Computed values

Crystal	Symmetry	System	Method	Result	experiment
FeMoPSb	P3m1, #156	at the lattice parameters of FeMoPAs	WC	density of states at the Fermi level 0.558 states/eV per atom; mean Fermi velocity 2.929 10⁵ m/s	-
cubic MnTi2O4	-	+1.5% uniaxial deformation along [110]	BLYP	net moment 0.5 μB/atom	-
tetragonal WSi2	I4/mmm, #139	-	DFT (PBEsol)	volume 13 Å³/atom	volume = 13.48 Å³/atom (diffraction)
ordered Cd0.375Zn0.625S0.625Se0.375	Cm, #8	+1.6% uniaxial deformation along [010]	DFT (PBE)	mean electron mass 0.12 m_e	-
CuZnAlP2	Pmmm, #47	-	r2SCAN meta-GGA	energy of formation 0.1 eV/atom	-
Fe3Pt2Ni3	Pmmm	-0.5% biaxial strain in the (010) plane	EAM (force field)	energy relative to the unstrained cell 0.239 meV/atom; mean in-plane stress, positive in tension -0.664 GPa	-
In2GaPAs2	Cm, #8	+1% uniaxial deformation along [001]	DFT (PBEsol)	lattice constant a 18.01 Å; lattice constant b 4.154 Å; lattice constant c 8.399 Å; density 5.221 g/cm³; mean distance to the nearest neighbour 2.483 Å; shortest distance from As to its first shell of neighbours 2.472 Å	-
LiOH	P4/nmm, #129	(001) biaxial strain, ε = +2%	r2SCAN+D4	mean electron mass 0.66 m_e	-